Computed values

Crystal; Symmetry; System; Theory; Remark; Result; observed
spinel Sn3N4; Fd-3m; -; revPBE; -; mean atomic volume 13.7 A^3/atom; -
GeSi3C3Sn; No. 156; -; PBEsol; -; heat of formation 0.33 eV atom⁻¹; -
Mg6TeS2Se3; No. 5; -; PBEsol; -; electron effective mass 0.20 m0; -
Sn4Pb2S3Se3; No. 10; -0.8% (001) biaxial strain; PBEsol; -; "a 7.179 Å; unit cell dimension b 4.143 Å; unit-cell edge length c 10.30 Å; density 6.623 g/cm³; average nearest-neighbor distance ⟨dNN⟩ 2.930 Å; distance from tin to the closest atom in its first coordination shell 2.912 Å"; -
TiSiC2; No. 156; -; LDA; doubtful: it includes the strain energy of another functional's geometry; heat of formation -0.11 eV atom⁻¹; -
AlYSc2O6; No. 146; -; LDA; -; "density 4.617 g/cm³; average nearest-neighbor distance ⟨dNN⟩ 1.967 Å; a 5.248 Å; unit-cell edge length c 13.65 Å; average nearest-neighbor distance at the 6-coordinate Y site 2.277 Å"; -
SnO; -; two-dimensional (2D) nanosheet, +3% uniaxial strain along the shortest lattice vector, other dimensions fixed; LDA; -; conduction band minimum below the vacuum level 2.82 eV; -
Pd10HfCa; No. 191; -; revTPSS; doubtful: it includes the strain energy of another functional's geometry; heat of formation -0.23 eV atom⁻¹; -
rock-salt VN; Fm-3m; -; r2SCAN; -; mean atomic volume 8.7 A^3/atom; volume = 8.82 Å³/atom (293 K, diffraction)
LiOH; No. 129; -2% (001) biaxial strain; r2SCAN+D4; -; "harmonic mean of the directional hole effective masses 1.848 m0; ΔE vs. the undeformed cell 2.187 meV atom⁻¹; mean in-plane stress (negative in compression) -1.797 GPa"; -
BaZn2CTe; P3m1; on the lattice of BaCd2CTe; MS2; -; calculated band gap 0.00 eV; -
Zn2Sn2C3; R3m; on the lattice of Cd2Sn2C3; PBEsol; -; density of states N(E) averaged over approximately EF ± 0.2 eV 0.167 states/eV per atom; -